| Formula | Space group | System | Functional | Remark | Result | experiment |
|---|---|---|---|---|---|---|
| TaW₂S₅Se | Cm, monoclinic | phosphorus on the sulfur site (site 3 of 3), 5% P | optB88-vdW | - | density of states within about 0.4 eV of the Fermi energy 0.427 states/eV per atom | - |
| CaRu₂P₂ | I4/mmm, tetragonal | potassium on the calcium site, 1 in 5 | TM | doubtful: it includes the strain energy of another functional's geometry | substitutional energy 2.23 eV | - |
| In₂Ga₃Sb₅ (100) surface | I4̄m2, tetragonal | 4.4 Å film | HSE06 | - | surface energy σ 0.38 J/m² | - |
| MgZnSeTe | R3m | P substituting for Se, 1 in 16 | PBEsol+D3(BJ) | doubtful: it includes the strain energy of another functional's geometry | substitutional energy 2.50 eV | - |
| RbPt₂Se₃ | R3̄m, rhombohedral | - | HSE06 | - | cell volume per atom 27.5 A^3/atom | - |
| SnSi₃C₂Ge₂ | C2, monoclinic | neutral germanium vacancy, 32-atom cell, from the pure elements | mBEEF | doubtful: it includes the strain energy of another functional's geometry | formation energy E_f 2.42 eV | - |
| BaNi₄Au₈ | I4/mmm, tetragonal | - | r2SCAN | - | density of states within about 0.4 eV of the Fermi energy 0.768 states/eV per atom | - |
| YbCuAs₂ (100) surface | P4/nmm, tetragonal | 5.8 Å film | HSEsol | doubtful: it includes the strain energy of another functional's geometry | surface energy σ 1.26 J/m² | - |
| HgZnTe₂ (100) surface | Pna2₁, orthorhombic | 11.5 Å film | rMS-RPBEl | - | ionization energy 4.97 eV | - |
| M'-YTaO4 | P2/c | - | evGW@r2SCAN | - | calculated largest energy gap near the Fermi level 6.442 eV; calculated ε(lowest unoccupied) − ε(highest occupied) 6.442 eV | optical gap 5.1 eV (at an unstated temperature, from absorption and luminescence, on a powder) |
| V₂Mo₃ | R3̄m, rhombohedral | neutral molybdenum vacancy (next to 2 Mo and 6 V), 35-atom cell | PBEsol | - | density of states within about 0.4 eV of the Fermi energy 0.779 states/eV per atom | - |
| Mg₃HfIn₄ | C2/m, monoclinic | zinc on the magnesium site (next to 4 Hf and 8 In), 1 in 12 | HSE06 | - | substitutional energy 0.07 eV | - |
| Ta4VGe3 | I4/mcm | - | r2SCAN | - | formation energy -0.41 eV per atom | - |
| Ag₂Cu₂In (101̄1) surface | R3̄m, rhombohedral | 10.0 Å film | LDA | - | density of states within about 0.2 eV of the Fermi energy 0.291 states/eV per atom | - |
| TaSn₂Se₆ | - | neutral selenium-on-tin antisite defect in a sheet, 27-atom cell, from the pure elements | vdW-DF3-opt2 | doubtful: it includes the strain energy of another functional's geometry | formation energy E_f 1.53 eV | - |
| Hf₃Zr₂S₉Se | P3m1, trigonal | neutral selenium self-interstitial, 45-atom cell, from the pure elements | r2SCAN+D3(BJ)-ATM | doubtful: it includes the strain energy of another functional's geometry | formation energy E_f 1.71 eV | - |